DFT results

- HfZrCN (space group C2/m, No. 12), periodic 1/1 multilayer: WC theoretical E_g 0.00 eV
- hcp Ni (space group P63/mmc, No. 194): MEAM (force field) atomic volume 10.9 Å3/atom [expt.: Ni (Fm-3m): volume = 10.94 Å³/atom (293 K, diffraction)]
- α-Sc: DFT-PBE theoretical E_g 0.00 eV [expt.: band gap = 0 eV (a metal, no gap)]
- ScTlSeS (space group P2/m, No. 10), periodic 1/1 multilayer: DFT-PBEsol harmonic mean of the directional hole effective masses 0.233 m_e